First-principles data

compound & symmetry & case & functional & volume per atom [Å³/atom] & experiment \\
\hline
TaRuN$_2$ & P$\bar{6}$ & - & GGA-PBEsol & 10.9 & - \\
δ-Ni$_2$Al$_3$ & P$\bar{3}$m1 & - & MACE-MPA-0 (machine-learned potential) & 13.9 & - \\
cubic barium titanate & Pm$\bar{3}$m & Pmmm prior to relaxation & GGA-PBE & 13.1 & volume 12.89 Å³/atom (diffraction) \\
SrMgHfTiO6 & Pmmm & - & GGA-PBE & 12.8 & - \\